First-principles data

YSn4Ta3O13 in #1; hybrid DFT (HSE06); computed min. direct gap: 2.56 eV
FeGe2 in P4/mmm, double counting: fixed, bands: pbesol, kelvin: 600; PBEsol+DMFT at 600 K with a fixed double counting, paramagnetic; DMFT gap in the paramagnetic phase: 0.0 eV; DMFT mass enhancement: 1.60; DMFT-calculated electronic heat capacity coefficient per f.u.: 7.1 mJ/(mol K²); maximum persistent local magnetic moment along one axis in the paramagnetic state (DMFT): 0.40 μB; largest equal-time local moment along one axis in DMFT: 1.71 μB [measured: FeGe2 (I4/mcm): band gap 0 eV (metallic, no gap)]
Mg3Si4(BF4)6F16 in #5; G0W0 with the Bethe-Salpeter equation (from r2SCAN); computed optical energy gap from BSE on top of G0W0: 11.39 eV; lowest G₀W₀-BSE excitation energy at Q = 0: 11.39 eV; computed exciton binding energy E_b accounted for in the optical band gap: 2.66 eV
Tm4B3C4 in #2; DFT (r2SCAN); E_form: -0.67 eV/atom
CuPtMo2S6 in #5; r2SCAN+rVV10; crystallographic density D_x: 5.39 g/cm^3; energy above the convex hull of competing phases: 112 meV per atom; cohesive energy per atom: 4.72 eV/atom; D(E_F): 0.12 per eV per atom
TaGaC in #28; DFT (r2SCAN); average volume per atom: 13.7 A^3/atom
Ca2MnRuO6 in P21/c; DFT (r2SCAN); E(lowest non-altermagnetic order) − E(lowest altermagnetic order): -55.6 meV per magnetic atom
Ga3C in C2; DFT (r2SCAN); net magnetization: 0.00 μ_B/atom